DFT results

- CaC₂ (space group I4/mmm, tetragonal), -3.6% (110) biaxial strain: PBE0 computed minimum vertical band gap 4.115 eV
- AuAsSe (space group P2₁/m, monoclinic): r²SCAN unit-cell edge length a 4.018 Å, b 3.743 Å, unit cell dimension c 8.335 Å, crystal density 9.316 g/cm^3, average nearest-neighbour interatomic distance 2.537 Å, interaxial angle β in the conventional cell 93.91 °
- MgAgZn₂Te₄ (space group Ama2, orthorhombic): HSE06 mean atomic volume 31 Å3/atom
- HfPd₉Ga₂ (space group P4/mmm, tetragonal), lattice fixed to that of HfPd₉Sn₂: PET-MAD-S 1.6 (machine-learned potential) compression modulus 116 GPa
- K3BiAs6Se12 (space group P-3), -1% uniaxial strain along [1-100]: PET-OMAD-S+D3(BJ) (machine-learned potential) mean atomic volume 25 Å3/atom
- ordered V₆GaSi₀.₅Ge₀.₅ (space group Fm-3, cubic): r²SCAN crystal density 6.648 g/cm^3, average nearest-neighbour interatomic distance 2.403 Å, unit-cell edge length a 9.475 Å, ⟨dNN⟩ (Ga site, 12-fold coordination) 2.660 Å
- AgAlGeS₄ (space group C2, monoclinic): r²SCAN crystal density 3.521 g/cm^3, average nearest-neighbour interatomic distance 2.257 Å, unit-cell edge length a 8.010 Å, b 9.933 Å, unit cell dimension c 12.59 Å, interaxial angle β in the conventional cell 108.5 °
- CBrN (space group I4mm, tetragonal): r2SCAN+D3(BJ) (remark: doubtful) unit-cell edge length a 5.232 Å
- VFe₂Al (space group Fm-3m, cubic), +0.5% (001) biaxial strain: PET-OMat-S (machine-learned potential) (remark: without LO-TO splitting) highest optical phonon frequency at Γ 376 cm⁻¹
- Ta2SnS4Se2 (space group P3m1), +2.4% biaxial strain in the (0001) plane: OFR2 average DOS within approximately ±0.2 eV of the Fermi level 0.722 states/eV per atom
- Ti₂TaC (space group P6₃/mmc, hexagonal), at 10 GPa: PBEsol mean atomic volume 13 Å3/atom
- P4Te3 (space group R-3m): r2SCAN+rVV10 heat of formation 0.3 eV per atom
- FeNiCu2 (space group I-4m2): TASK average DOS within approximately ±0.2 eV of the Fermi level 0.632 states/eV per atom, ⟨vF⟩ 3.265 10⁵ m/s, near-EF spin polarization -60.18 %, maximum local spin moment 3.324 μ_B
- S (space group C2/c), -1.5% biaxial strain in the (100) plane: HSE06+D3 longest S bond length in the first coordination shell 2.055 Å, strain component in the direction normal to (100) 1.155 %
- C₁₄H₁₄N₄O₄ (space group P-1, triclinic), +1.5% (100) biaxial strain: DD-PBE0 computed bandgap 4.9 eV
- Pb₃MgS₄ (space group P4/mmm, tetragonal), +3% biaxial strain parallel to (001), zero out-of-plane strain: MACE-MPA-0 (machine-learned potential) energy difference ΔE with respect to the unstrained lattice 16.15 meV/atom, mean biaxial stress (tension positive) 3.120 GPa
- Mg₂Zr₂Mn (space group I4/mmm, tetragonal): vdW-DF average DOS within approximately ±0.2 eV of the Fermi level 0.764 states/eV per atom
- HfAu2 (space group I4/mmm): PET-OMat-S (machine-learned potential) heat of formation -0.6 eV per atom
- Mn3WO6 (space group R-3), -1% uniaxial strain along [11-20]: r²SCAN (remark: not the ground state; doubtful) CBM effective mass 1.83 m0
- CS₂ (space group R-3c, rhombohedral): HSE06+D3(BJ) (remark: doubtful: it includes the strain energy of another functional's geometry) heat of formation 0.3 eV per atom
- C5H5BrNO4Re (space group P-1), at 1 GPa: vdW-DF3-opt1 mean atomic volume 11 Å3/atom; vs expt.: C5H5BrNO4Re (P-1) at ambient pressure: volume 12.58 Å³/atom (293 K, diffraction)
- AlInPSb (space group Pm): MS-B86bl harmonic mean of the directional hole effective masses 0.171 m0
- Fe₆In₂SnPb₃ (space group Imm2, orthorhombic): r²SCAN (remark: not the ground state) unit-cell edge length a 5.396 Å, b 9.279 Å, unit cell dimension c 9.361 Å, crystal density 9.247 g/cm^3, average nearest-neighbour interatomic distance 2.702 Å, shortest In–neighbor distance in the first coordination shell 2.698 Å
- FePt₂Ni (space group P4/mmm, tetragonal), +0.75% (001) biaxial strain: r2SCAN+SOC average DOS within approximately ±0.2 eV of the Fermi level 0.611 states/eV per atom, maximum local spin moment 3.437 μ_B, max. abs. orbital moment on a single atom 0.073 μ_B